Calculated properties

r²SCAN gives Mg4GeSi [P4/mmm] (at 300 kelvin) a lattice contribution to the thermal conductivity parallel to a of 8.0 W/(m K), a b-axis lattice thermal conductivity of 8.0 W/(m K) and a lattice thermal conductivity along [001] of 7.3 W/(m K). r²SCAN predicts that NaSbO3 [Fd-3m] has a maximum polar-mode LO frequency ωLO of 798 1/cm. HSE gives KNaC2 [Pnma] an electronic dielectric constant of 2.65, an index of refraction (n) of 1.63, a refractive index anisotropy (Δn) of 0.145, a reflectivity below the band gap of 0.057 and an electronic polarizability of 6.48 Å³ per formula unit. r²SCAN predicts that Gd3WO6Cl3 [P63/m] (at 600 kelvin) has a phonon frequency below which 50% of the heat is carried of 51 1/cm and a phonon frequency below which 90% of the heat is carried of 419 1/cm. r2SCAN + SOC gives CdBe4Te5 [I-4m2] an intrinsic electrical conductivity divided by the relaxation time at 900 K of 4e-05 ×10¹⁸ per Ω m s. r2SCAN + SOC gives proustite (Ag3AsS3) a Sa (undoped, 900 K) of 109 uV/K and an undoped c-axis Seebeck coefficient at 900 K of -317 uV/K. r²SCAN predicts that CuBSe2 [Pna21] (at 300 kelvin) has a lattice contribution to the thermal conductivity parallel to a of 6.7 W/(m K), a b-axis lattice thermal conductivity of 6.3 W/(m K) and a lattice thermal conductivity along [001] of 7.8 W/(m K). r2SCAN + SOC gives holes in BaZrO3 [Imma] a 600 K Seebeck coefficient when doped to 1e+18 carriers per cubic centimeter of 818 uV/K, a 600 K Seebeck coefficient when doped to 1e+19 carriers per cubic centimeter of 620 uV/K, a 600 K Seebeck coefficient when doped to 1e+20 carriers per cubic centimeter of 422 uV/K and a 600 K Seebeck coefficient when doped to 1e+21 carriers per cubic centimeter of 226 uV/K. r²SCAN gives Rb3AuSi4 [Pmmn] a root-mean-square displacement of Rb along one axis at 298 K of 0.191 angstrom, a root-mean-square displacement of Au along one axis at 298 K of 0.129 angstrom and a root-mean-square displacement of Si along one axis at 298 K of 0.138 angstrom. When YAl3(BO3)4 (R32) is measured, the C11 is 404.7 GPa (295 K, ultrasonic pulse-echo), the C12 is 211.4 GPa (295 K, ultrasonic pulse-echo), the C13 is 97.5 GPa (295 K, ultrasonic pulse-echo), the C33 is 270.9 GPa (295 K, ultrasonic pulse-echo) and the C44 is 74.9 GPa (295 K, ultrasonic pulse-echo). r²SCAN predicts that huntite-type YAl3(BO3)4 has an elastic stiffness C11 of 418 GPa, an elastic stiffness C12 of 212 GPa, an elastic stiffness C13 of 99.0 GPa, an elastic stiffness C33 of 276 GPa, an elastic stiffness C44 of 75.6 GPa and an elastic stiffness C14 of 25.4 GPa. r²SCAN predicts that SrMg3TiN4 [Cm] has a vibrational Helmholtz energy A_vib at 50 K of 70 meV per atom, a vibrational Helmholtz energy A_vib at 100 K of 69 meV per atom, a vibrational Helmholtz energy A_vib at 200 K of 62 meV per atom, a vibrational Helmholtz energy A_vib at 298 K of 47 meV per atom, a vibrational Helmholtz energy A_vib at 600 K of -32 meV per atom and a vibrational Helmholtz energy A_vib at 1000 K of -193 meV per atom. r2SCAN+rVV10 gives ferrielectric CuInP2S6 a volume per atom of 21.1 Å³ per atom.